At the HSE level, B2O3-II shows a calculated least direct gap of 10.98 eV.

According to HSE, PbHfO3 [R3c] has a magnetic moment of 0.00 μB/atom.

At the PBEsol, fully quasi-harmonic level, HfNb4SnC4 [No. 166] shows a mean linear thermal expansion at 300 K in the full quasi-harmonic approximation by PBEsol of 5.9 10⁻⁶/K.

Experimentally, BN (hexagonal (h-BN), P63/mmc) has a smallest direct gap of 6.4 eV (film, 300 K, photocurrent spectroscopy). According to HSE, BN [P-6m2] has a calculated least direct gap of 5.89 eV.

At the r2SCAN+rVV10 level, ScMoN2 [No. 194] shows a density of 6.75 g/cm³, an energy above competing phases of 125 meV/atom, a cohesive energy of 6.26 eV/atom and a states at Fermi level of 0.76 per eV per atom.

At the HSE level, ZnInPS [No. 31] shows a calculated least direct gap of 1.56 eV, a density of 4.42 g/cm³ and an energy above competing phases of 40 meV/atom.

According to GGA-PBE, Na5SnSb [No. 160] has a density of 3.05 g/cm³, an energy above competing phases of 99 meV/atom, a cohesive energy of 1.85 eV/atom and a states at Fermi level of 0.40 per eV per atom.

At the r²SCAN level, KAlSi [No. 129] shows a density of 2.09 g/cm³, an energy above competing phases of -60 meV/atom, a cohesive energy of 3.19 eV/atom and a states at Fermi level of 0.15 per eV per atom.

Experiment gives MoPt (phase not stated) a density of 15.7 g/cm³ (approximate). At the r²SCAN level, MoPt [No. 51] shows a density of 15.98 g/cm³, an energy above competing phases of -58 meV/atom, a cohesive energy of 6.00 eV/atom and a states at Fermi level of 0.69 per eV per atom.

According to r2SCAN+rVV10, La2NiOsSi6 [No. 99] has a formation energy of -0.68 eV/atom.

According to the learned potential PET-MAD, at its own relaxed structure and not DFT's, LuIrB [No. 62] has a volume in a learned potential, at its own relaxed structure of 15.41 Å³ per atom, a formation energy in a learned potential, at its own relaxed structures of -0.776 eV per atom and an energy above rivals in a learned potential, at its own relaxed structures of 87 meV per atom.

According to HSE, Sr3Ag2O6 [Pmmm] has a calculated least direct gap of 2.69 eV.